Simulation summary

DFT-PBEsol run on CMo2NTi2 (space group Imm2), biaxially strained by -1.6% in the (100) plane finished: volume = 12.0 Å3/atom
DFT-PBE run on AlHO2 (space group Pmn21) finished: volume = 7.3 Å3/atom [experiment: volume = 7.05 Å³/atom (diffraction)]
MACE-MPA-0+D3(BJ) (machine-learned potential) run on CsReS4 (space group I41/amd) finished: volume = 32.0 Å3/atom
PET-OMat-S (machine-learned potential) run on Al2AsGaSb2 (space group Pm) finished: volume = 27.9 Å3/atom
DFT-PBE run on Ge2O6Ti (space group C2), biaxially strained by -3% in the (010) plane finished: volume = 15.4 Å3/atom
DFT-PBE run on AlGa2N3 (space group R3), biaxially strained by +2.4% in the (0001) plane finished: volume = 11.8 Å3/atom
DFT-PBE run on ordered Mg0.5Zn0.5O (space group P3m1) finished: volume = 12.3 Å3/atom
DFT-r2SCAN run on AgIn4Ni6Pd (space group Pmm2) finished: volume = 16.4 Å3/atom
PET-MAD-S 1.6 (machine-learned potential) run on ScGa2Al3N6 (space group Cm) finished: volume = 11.4 Å3/atom
DFT-PBEsol run on Al2Bi2Li3 (space group C2/m) finished: volume = 22.9 Å3/atom
DFT-PBEsol run on Ruddlesden-Popper O4Sr2Zr (space group I4/mmm), -1.6% [001] uniaxial strain finished: volume = 15.1 Å3/atom
DFT-PBEsol run on ordered Sc0.5Al0.5N (space group C2/m), biaxially strained by -1.6% in the (010) plane finished: volume = 9.6 Å3/atom
DFT-PBEsol run on CaGeCS (space group Pmm2) finished: volume = 19.5 Å3/atom
CHGNet 0.3.0 (machine-learned potential) run on magnetite (Fe3O4) (space group Fd-3m), -1.2% uniaxial strain along [111] (remark: not the ground state) finished: volume = 11.1 Å3/atom [experiment: unstrained Fe3O4 (Fd-3m): volume = 10.56 Å³/atom (diffraction)]
MACE-MPA-0 (machine-learned potential) run on SiGe (space group Pmma), +1.2% biaxial strain in the (100) plane finished: volume = 22.1 Å3/atom
GFN1-xTB (tight binding) run on In2PAs (space group P-4m2) finished: volume = 27.2 Å3/atom
DFT-PBEsol run on AsMgPSn (space group R3m) finished: volume = 26.2 Å3/atom
DFT-PBE run on B2 cobalt monoaluminide, +1% [111] uniaxial strain finished: volume = 11.7 Å3/atom
PET-OMat-S (machine-learned potential) run on Al3As2GaSb2 (space group Pm), +1% [010] uniaxial strain finished: volume = 26.9 Å3/atom
SevenNet-l3i5+D3(BJ) (machine-learned potential) run on BiSbSe2Te (space group R3m) finished: volume = 28.8 Å3/atom
MACE-MPA-0 (machine-learned potential) run on LiSbO3 (lithium metaantimonate) (space group R-3) finished: volume = 11.8 Å3/atom [experiment: LiSbO3 (Pnna): volume = 10.78 Å³/atom (diffraction)]
rigid-ion Morse (force field) run on BaO6SrTiZr (space group P4/nmm) finished: volume = 13.4 Å3/atom
SevenNet-0 (machine-learned potential) run on F3HHgMg (space group Cmcm) finished: volume = 14.2 Å3/atom
DFT-PBE run on tetragonal sodium tetrahydridoborate (space group P42/nmc), relaxed from P42/nmc finished: volume = 9.3 Å3/atom
PET-OMat-S (machine-learned potential) run on Al4C5HfZr (space group R3m), biaxially strained by -0.75% in the (0001) plane finished: volume = 11.9 Å3/atom
rigid-ion Morse (force field) run on ordered Mg0.375Zn0.625O (space group Pm), -2% [001] uniaxial strain finished: volume = 11.7 Å3/atom
PET-MAD-S 1.6 (machine-learned potential) run on Br2CdP2Y2 (space group R3m), biaxially strained by -1.5% in the (0001) plane finished: volume = 28.8 Å3/atom
PET-OMAD-S (machine-learned potential) run on In2AlPSb2 (space group Imm2) finished: volume = 29.3 Å3/atom
GFN1-xTB (tight binding) run on Mo2NbS8W (space group Cm), at 4.5 GPa finished: volume = 16.0 Å3/atom
DFT-PBEsol run on Cs2AgSbI6 (caesium silver antimony iodide) (space group P4/mmm), biaxially strained by +1.2% in the (100) plane finished: volume = 42.8 Å3/atom
DFT (LDA) run on ideal β-cristobalite GeO2 (space group Fd-3m) finished: volume = 20.5 Å3/atom [experiment: GeO2 (P42/mnm): volume = 9.22 Å³/atom (diffraction)]
PBE+D3(BJ) run on In4SSeTe2 (space group P3m1) finished: volume = 31.0 Å3/atom